Simulation summary

Calculations on hexagonal perovskite Ba5Ta4O15 with r²SCAN yield a calculated lowest direct bandgap of 3.64 eV.
With PBEsol, we obtain for YbAgGe in P-62m a net spin moment of 0.00 μB per atom.
When MgS (Fm-3m) is measured, the highest zone-centre phonon is 240 cm⁻¹ (infrared spectroscopy). With PET-OMAD, harmonic, on a structure that the potential relaxed and DFT didn't, we obtain for niningerite (magnesium monosulfide) (remark: without LO-TO splitting) a top zone-centre optical mode of 251 cm^-1.
Experimentally, ZnSiP2 (I-42d) has a bulk modulus of 97.5 GPa (powder). With PBEsol, Reuss's bound at 300 K, on the crystal relaxed again in that, we obtain for chalcopyrite-type zinc silicon diphosphide a compression modulus of 90 GPa.
Calculations on skutterudite cobalt triarsenide with revPBE+D3 yield a C33 of 276 GPa, a C44 of 83.7 GPa and a C66 of 83.7 GPa.
Measurements on Mg3(BO3)2 (Pnnm) find a volume of 9.29 Å³/atom (diffraction). Calculations on kotoite-type trimagnesium diborate with r²SCAN yield a V/N of 9.3 Å^3/atom.
In experiments on ZrC (Fm-3m), the formation enthalpy is -47.8 kcal/mol. Calculations on rock-salt zirconium(IV) carbide with BEEF-vdW yield a heat of formation of -0.85 eV/atom.
As measured, NbS2Cl2 (C2/m) has a volume of 21.75 Å³/atom (diffraction). With HSEsol, we obtain for NbS2Cl2 in C2/m a V/N of 23.1 Å^3/atom.
Experimentally, CdF2 (Fm-3m) has a formation enthalpy of -700.4 kJ/mol (298 K, fluorine bomb calorimetry). Calculations on fluorite CdF2 in Fm-3m with r²SCAN yield a heat of formation of -2.50 eV/atom.
As measured, Ca3Al2Si3O12 (Ia-3d) has a volume of 10.40 Å³/atom (273 K, diffraction). Calculations on Ca3Al2Si3O12 in Ia-3d with BEEF-vdW yield a V/N of 10.7 Å^3/atom.
When Bi2CdS4 (C2/m) is measured, a = 13.12, b = 3.986, c = 14.623 Å (single crystal, 296.2 K, single-crystal X-ray diffraction, on the paper's own axes). Calculations on Bi2CdS4 in C2/m with PBE yield a unit cell dimension a of 13.307 angstrom, a b of 4.029 angstrom, a c-axis lattice parameter of 14.954 angstrom and a lattice parameter β of 116.06 degrees.
In the lab, C (Fd-3m) shows a refractive index of 2.38 (diamond, 295 K, at 3 GHz). In the lab, C (graphite, P63/mmc) shows a size of the birefringence of 0.5 (single crystal). With PBE, we obtain for cubic diamond (carbon) (remark: of the electrons alone, at long wavelengths) an optical refractive index of 2.42 and a linear birefringence of 0.000.